DFT results

We ran DFT (r2SCAN) on tetragonal ordered Mg0.6Zn0.4O [I4/mmm] and found that its directionally averaged lattice thermal conductivity κ_L at room temperature is 14.46 W/mK, its in-plane (⊥ c) lattice thermal conductivity at room temperature is 15.94 W/mK and its isotopically pure lattice thermal conductivity κ_pure at room temperature, averaged over x, y and z is 14.78 W/mK.
When trigonal GeO6SiSn [P312] is calculated with SOGGA11, the atomic volume is 9.8 Å3/atom.
When monoclinic H2Na2SSe [Pm] is calculated with DFT-PBEsol, the direction-averaged hole mass m_h (harmonic mean) is 0.661 m0, the arithmetic mean of the Voigt and Reuss shear moduli is 7.56 GPa, the modulus of elasticity (Hill average) is 20.24 GPa, the Hill-averaged Poisson ratio is 0.338 and the longitudinal wave speed c_L in a polycrystal is 3.531 km s⁻¹.
When GaAlP2 [P3m1] (+1% uniaxial strain along [11-20]) is calculated with GFN1-xTB (tight binding), the atomic volume is 22.0 Å3/atom.
When trigonal S2Se4Sn2Zr [P3m1] (uniaxial strain ε = -1.2% along [0001]) is calculated with MACE-MPA-0+D3(BJ) (machine-learned potential), the lowest zone-center optical phonon frequency (negative if imaginary) is 18.97 1/cm.
We ran DFT-PBEsol on monoclinic RhV [P2/m] and found that its incompressibility is 257 GPa.
We ran rVV10 on trigonal MoSSe3W [P3m1] and found that its atomic volume is 20.6 Å3/atom.
When tetragonal AgAsIn2S2 [I-4m2] (at 1 GPa) is calculated with DFT (r2SCAN), the lowest zone-center optical phonon frequency (negative if imaginary) is 34.09 1/cm.
We ran DFT (r2SCAN) on NbTiSi2 [Pmn21] and found that its theoretical density is 5.446 g/cc, its average nearest-neighbor distance is 2.486 Å, its a is 3.680 Å, its lattice constant b is 6.506 Å, its length of lattice vector c is 5.016 Å and its average of the 7 shortest interatomic distances from the Nb site is 2.657 Å.
When trigonal LiNbO3 (at 6 GPa) is calculated with rMS-RPBEl, the atomic volume is 10.4 Å3/atom. As measured, LiNbO3 (R3c) at ambient pressure has a volume of 10.62 Å³/atom (293 K, diffraction).
When trigonal AlGaO6W [P-31c] (with the lattice vectors of InAlWO6) is calculated with DFT-PBEsol, the lowest zone-center optical phonon frequency (negative if imaginary) is -74.87 1/cm, the average ε_∞ is 5.465, the isotropically averaged refractive index n(λ → ∞) is 2.338 and the optical birefringence (extraordinary minus ordinary) is -0.132.
We ran DFT-PBEsol on rhombohedral Br4FLi5 [R-3m] (remark: doubtful: the cell is unstable against strain in DFT) and found that its elastic stiffness c11 is 17.20 GPa, its elastic stiffness c12 is 64.77 GPa, its elastic stiffness c13 is 17.64 GPa, its elastic stiffness c33 is 54.64 GPa, its elastic stiffness c44 is 15.48 GPa and its arithmetic mean of the Voigt and Reuss shear moduli is 10.58 GPa.